[HSE06+D3(BJ)] tetragonal OsO2Cl2 [I4/mmm], 2D form, 2-layer slab: computed band gap = 0.00 eV
[BLYP] Sr4CaS5 [I4/mmm], (100) surface, 6.3 Å film: electron affinity = 2.31 eV
[r2SCAN+SOC] tetragonal W4Ti(101) surface [I4/m], film thickness 8.6 Å: work function φ = 4.00 eV
[HSE06 hybrid DFT] PdRh2La2, (100) thin film, approximately 9 Å thick, indexed in the ordered unit cell, with Lu on the outermost La sites: computed band gap = 0.00 eV
[r2SCAN meta-GGA] monoclinic Sc4P2SeS [C2/c]: calculated density = 3.865 g/cc, mean NN distance = 2.600 angstrom, a-axis length = 7.522 angstrom, length of lattice vector b = 15.17 angstrom, lattice parameter c = 6.505 angstrom, β (conventional cell) = 125.3 deg
[PET-OMAD-S (machine-learned potential)] monoclinic Sn2Pb4Te3Se3 [C2/m]: K_0 = 44 GPa
[DFT (PBEsol)] cubic Ca2NF (calcium nitride fluoride) [Fd-3m], (001) surface, film thickness 7.4 Å: surface formation energy = 0.66 J/m2
[MS-B86bl] monoclinic Ag2KRb3P2 [Pm], Hg on the Ag site (Hg_Ag), 1/8 substitution (remark: doubtful: it includes the strain energy of another functional's geometry): substitutional energy = 0.72 eV
[HSE06 hybrid DFT] In3Hf5, (110) thin film, approx. thickness: 11 Å, orientation: {100} (parent cubic basis): work function φ = 3.97 eV
[DFT (PBEsol)] hexagonal AuYSi(11-20) surface [P63mc], film thickness 4.3 Å: surface formation energy = 1.51 J/m2
[SevenNet-l3i5 (machine-learned potential)] tetragonal CrMo8 [I4/mmm]: volume = 15.5 Å3/atom
[r2SCAN meta-GGA] tetragonal PtCeSi [I41md]: computed band gap = 0.00 eV [expt.: band gap = 0 eV (a metal, no gap)]
[HSE06 hybrid DFT] RhIr2Fe, (100) thin film, approximately 8 Å in thickness, {110}-oriented in the parent tetragonal frame, chromium in place of the outermost iron (remark: doubtful): work function φ = 5.05 eV
[DFT (PBEsol)] orthorhombic In4Au3Sb2(100) surface [Immm], film thickness 9.3 Å: surface formation energy = 0.56 J/m2
[DFT (PBEsol)] tetragonal CuAuPtTi(100) surface [I-4m2], film thickness 7.8 Å: surface formation energy = 2.06 J/m2
[DFT (PBEsol)] trigonal MnHf6As2 [P31m], neutral Mn antisite on the Hf site (Mn_Hf) (14-fold site), 27-atom cell, chemical potentials of the pure elements: defect formation enthalpy ΔH_f = 0.89 eV